First-principles data

PET-MAD-S 1.6+D3(BJ) (machine-learned potential) run on monoclinic In3Ga2AlP6 (Cm, no. 8) (remark: without LO-TO splitting) finished: top optical phonon = 425 cm⁻¹
DFT (PBEsol) run on hexagonal LuAuGe (P63mc, no. 186), uniaxial strain ε = -1% along [0001] finished: volume = 19.5 Å³ per atom [measured: unstrained LuAuGe (P63mc): volume = 19.68 Å³/atom (diffraction)]
PET-MAD-S 1.6 (machine-learned potential) run on orthorhombic PtPdSi2 (Pmn21, no. 31), +3% strain along [010], no Poisson relaxation finished: energy relative to the unstrained cell = 9.387 meV/atom, uniaxial stress, positive in tension = 6.558 GPa
PET-MAD-S 1.6 (machine-learned potential) run on orthorhombic Cs2PtBr3F3 (Fmm2, no. 42) finished: lowest optical phonon at the zone centre (negative if imaginary) = -34.09 cm⁻¹